Calculated properties

Q: What does HSE06 give for MgAu5As (P4/mmm)?
A: The bulk modulus K is 108 GPa.

Q: What does HSE06 give for InAl4PAs4 (Imm2)?
A: The computed energy band gap is 2.0 eV.

Task: estimate the PET-MAD-S 1.6 (machine-learned potential) result for FeSi-type ruthenium monosilicide (uniaxial strain ∥ [110]: +1%).
Answer: lowest zone-center optical phonon frequency (negative if imaginary) 136.4 cm^-1

Task: estimate the MACE-MPA-0 (machine-learned potential) result for RbLuIn2I6 (R3).
Answer: lowest zone-center optical phonon frequency (negative if imaginary) 22.63 cm^-1

Q: What does PBEsol+D3 give for In4P3As (P3m1) (+0.8% uniaxial strain along [0001])?
A: The computed energy band gap is 0.4 eV.

Q: What does PBEsol give for Ti4PtAg (P4/mmm)?
A: The N(E) within ~0.2 eV of E_F is 0.583 states/eV per atom, the Voigt–Reuss–Hill shear modulus is 56.11 GPa, the E_Hill is 149.1 GPa, the C11 is 213.1 GPa, the C12 is 105.2 GPa and the C13 is 129.4 GPa.

Task: estimate the PBEsol result for Ta5V (P4/mmm) (uniaxial strain ∥ [110]: +1.5%).
Answer: V/N 17 A^3/atom

Q: What does r2SCAN give for Ta5Pt (C2/m) ((100) in-plane biaxial strain of +1.5%)?
A: The lowest zone-center optical phonon frequency (negative if imaginary) is 95.16 cm^-1.

Q: What does LDA give for NiAs-type barium monoxide (remark: without LO-TO splitting)?
A: The highest-frequency Γ mode without LO–TO splitting is 440 cm^-1.
Experimentally, BaO (Fm-3m) has a highest zone-centre phonon of 146 cm⁻¹ (infrared TO mode).

Task: estimate the GAM result for K2CsOBr (P4/mmm).
Answer: computed minimum direct energy gap 0.272 eV

Q: What does r2SCAN give for Ca2CuGa (Fm-3m)?
A: The V/N is 23 A^3/atom.

Task: estimate the MACE-MPA-0 (machine-learned potential) result for YScAl4 (F-43m).
Answer: longitudinal acoustic velocity (polycrystalline average) 6.912 km s⁻¹, transverse wave speed c_T in a polycrystalline solid 4.186 km s⁻¹ and Debye temperature from elastic constants 513.2 K

Task: estimate the TPSS result for V5Ge (Cmmm) (lattice parameters set to Nb5Ge values).
Answer: N(E) within ~0.2 eV of E_F 1.289 states/eV per atom

Task: estimate the HSE06 result for CaTaIr2Al (I-4m2).
Answer: bulk modulus K 147 GPa

Q: What does WC give for Cd6S4SeTe (P3m1)?
A: The computed energy band gap is 0.0 eV.

Q: What does r2SCAN give for AuCl (gold monochloride) (I41/amd)?
A: The V/N is 26 A^3/atom.